Computed values

* Ga1 Ge2 Ta1 in No. 186: r2SCAN formation energy 0.36 eV/atom
* ordered Ta0.5Nb0.5Ru in No. 123: PBE elastic constant C13 177.5 GPa, elastic constant C33 334.4 GPa, elastic constant C44 73.49 GPa, Drude plasma energy (mean over directions) 5.590 eV, Drude plasma energy (in the basal plane) 5.666 eV, Drude plasma energy (along c) 5.435 eV
* N2 Pb1 V1 in No. 166, at 12 gigapascals: PBEsol volume 11.7 Å³/atom
* monoclinic TiO, +2% (001) biaxial strain: LDA volume 10.4 Å³/atom; vs measured: unstrained TiO (C2/m): volume 10.80 Å³/atom (diffraction)
* Al1 As1 Bi1 P1 in No. 156: MACE-MPA-0 (machine-learned potential) (remark: without LO-TO splitting) highest zone-center phonon frequency 389 cm-1
* TiF2Cl2 in Cmmm, -1% biaxial strain in the (010) plane: rev-vdW-DF2 (remark: doubtful) hole mass (harmonic mean over directions) 1.485 m_e
* half-Heusler TaFeSb in No. 216: PBE volume 17.6 Å³/atom
* Ge1 Hf2 Si4 Ti1 in No. 6: PBE density of states within about 0.2 eV of the Fermi level 0.449 states/eV per atom
* Pt1 Ru2 Si4 Ti1 in No. 6, at 10 gigapascals: LDA density of states within about 0.2 eV of the Fermi level 0.312 states/eV per atom
* Li2 Pt5 Zn5 in No. 35: PBEsol calculated band gap 0.00 eV
* B2 Co1 Fe1 in No. 11, -1% (100) biaxial strain: PBEsol longest distance from Co to its first shell of neighbours 2.128 Å, strain normal to the (100) plane 0.942 %
* Au2 Hf1 in No. 139: LAK (remark: doubtful: it includes the strain energy of another functional's geometry) formation energy -0.43 eV/atom
* Lu1 O7 Sc1 Si2 in No. 5: AM05 mean electron effective mass 2.15 m_e
* In3GaTe2Se2 in F222, +2% uniaxial strain along [001], other dimensions held: rev-vdW-DF2 (remark: doubtful: the gap is so narrow that the bands may be crossed or inverted) calculated smallest direct gap 0.113 eV
* Ag2 Cl5 Cs3 in No. 123: PBE volume 29.4 Å³/atom
* As1 Br1 Cd2 in No. 156: SevenNet-0 (machine-learned potential) lowest optical phonon at the zone centre (negative if imaginary) 34.36 cm⁻¹
* Ba3 Hf2 O9 Zr1 in No. 164: SevenNet-0+D3(BJ) (machine-learned potential) lowest optical phonon at the zone centre (negative if imaginary) 84.64 cm⁻¹
* beta-Hg2MoO4 in P21/c, +1.6% uniaxial strain along [001]: HSE06@PBE (remark: doubtful: the k-points may have missed a band edge, or a crossing of bands) calculated band gap 2.92 eV
* Al2 As2 Ga1 P1 in No. 156, -1.2% (0001) biaxial strain: PBEsol calculated band gap 1.11 eV
* Bi1 Sb3 Te6, two-dimensional crystal: HSE06@PBE calculated smallest direct gap 1.237 eV
* ordered GeS0.5Te0.5 in No. 6, (100)-plane biaxial strain: +1.6%, cell clamped out of plane: HSE06 calculated band gap 0.59 eV
* Ta5V2Fe6 in R-3m: PBE formation energy -0.16 eV/atom
* C1 N1 Ti2 in No. 166, +2.25% [0001]/[11-20] shear strain: r2SCAN density of states within about 0.2 eV of the Fermi level 0.321 states/eV per atom, mean Fermi velocity 6.157 10⁵ m/s, energy relative to the unstrained cell 3.376 meV/atom, shear stress 4.795 GPa
* L12 Pd3Fe in Pm-3m: PBE density of states within about 0.2 eV of the Fermi level 0.810 states/eV per atom, spin polarisation near the Fermi level -48.33 %, largest spin moment on one atom 3.254 μB; vs measured: ordered moment 2.7 μB (Cu3Au type, for Fe)
* Zn4S3Te in Cm: PET-MAD-S 1.6 (machine-learned potential) volume 21.7 Å³/atom
* ordered GaP0.5As0.5 in No. 31: GW (G0W0@PBE) calculated smallest direct gap 1.836 eV; vs measured: GaP0.5As0.5 (alloy, F-43m): smallest direct gap 2.04 eV (polycrystal, 1e+17 carriers per cm³, 300 K, electroreflectance)
* cubic MnZrF6 in Fm-3m: MS2 largest spin moment on one atom 4.506 μB
* Sr2NbPbO6 in P4/mmm: LAK density of states within about 0.2 eV of the Fermi level 0.085 states/eV per atom
* ordered Si0.5Ge0.5 in No. 51, +1.2% (100) biaxial strain: Tersoff (force field) lowest optical phonon at the zone centre (negative if imaginary) 179.8 cm⁻¹
* TiGeO4 in Cmmm, +2% biaxial strain in the (100) plane, other dimensions held: PET-MAD-S 1.6 (machine-learned potential) energy relative to the unstrained cell 14.42 meV/atom, mean in-plane stress, positive in tension 11.20 GPa
* wurtzite InP in P63mc: LDA (remark: without LO-TO splitting) highest zone-center phonon frequency 335 cm-1; vs measured: InP (F-43m): highest zone-centre phonon 304 cm⁻¹ (at room temperature, by Raman scattering, on a single crystal)
* Ti3C2Si MAX phase: PBEsol density of states within about 0.4 eV of the Fermi level 0.302 states/eV per atom